According to HSE06, monoclinic ordered Zn0.5Cd0.5GePAs (space group C2, No. 5) has an electron effective mass of 0.08 mₑ.
According to r2SCAN, Nb2Co3Zn2 (space group R-3m) (spins ferromagnetic) has a D(E) averaged from about 0.4 eV below to about 0.4 eV above EF of 0.491 states/eV per atom, a spin polarization near the Fermi level of 4.02 % and a max. atomic spin moment ms of 1.477 Bohr magnetons.
At the PBEsol level, monoclinic Al7P6Sb (space group Cm, No. 8) shows a hole effective mass (harmonic mean over directions) of 0.345 mₑ.
At the HSE06 level, IrMn3Ag2 (space group Pm) (-2% biaxial strain in the (001) plane) (remark: doubtful) shows a volume of 16.1 Å^3/atom.
According to PBEsol, tetragonal SiPb (space group I-4m2, No. 119) has a D(E) averaged from about 0.2 eV below to about 0.2 eV above EF of 0.463 states/eV per atom and a mean magnitude of the group velocity on the Fermi surface of 12.10 10⁵ m/s.
At the r2SCAN level, monoclinic MgLaNi (space group C2/m, No. 12) (pressure: 2 GPa) shows a D(E) averaged from about 0.2 eV below to about 0.2 eV above EF of 0.667 states/eV per atom.
At the r2SCAN level, trigonal SrFeCr2O8 (space group P-3m1, No. 164) (ε_[11-20] = -1%, uniaxial) shows a volume of 14.2 Å^3/atom.
At the PBEsol level, FeAl12 (space group Im-3) shows a volume of 15.7 Å^3/atom.
At the rVV10 level, SbI3 (space group P-31m) shows a bulk elastic modulus of 15 GPa.
At the PBEsol level, monoclinic RuNi2Cu5 (space group C2/m, No. 12) shows a volume of 11.4 Å^3/atom.
At the PBEsol level, rhombohedral Al7PAs4Sb2 (space group R3m, No. 160) (remark: doubtful: the gap is so narrow that the bands may be inverted) shows a hole effective mass (harmonic mean over directions) of 0.281 mₑ.
At the r2SCAN level, orthorhombic Ag3Sn (biaxially strained by -2% in the (100) plane) shows a volume of 18.5 Å^3/atom. As measured, unstrained Ag3Sn (Pmmn) has a volume of 18.49 Å³/atom (diffraction).
According to HSE06, NbAu4 (space group R-3m) has a calculated band gap of 0.00 eV.
According to HSE06, cubic Co3IrN (space group Pm-3m, No. 221) has a calculated band gap of 0.00 eV.
According to HSE06, AlInSe2 (space group R3m) has a calculated band gap of 0.19 eV.
According to PBEsol, trigonal TiNbAlC (space group P-3m1, No. 164) (P-3m1 configuration, 0% heteroatomic pairs) has a D(E) averaged from about 0.4 eV below to about 0.4 eV above EF of 0.344 states/eV per atom.